Simulation summary

formula & symmetry & functional & result & lab value \\
\hline
CsTmZnTe$_{3}$ & #63 & DFT (PBEsol) & lattice parameter a 4.312 Å; lattice parameter b 16.784 Å; cell length c 11.394 Å & a = 4.347, b = 16.712, c = 11.516 Å (153 K, diffraction, on the paper's own axes) \\
Ba$_{5}$Nb$_{4}$O$_{15}$ & #164 & DFT (PBE) & lattice parameter a 5.846 Å; cell length c 11.916 Å & a = 5.788, c = 11.778 Å (5H) \\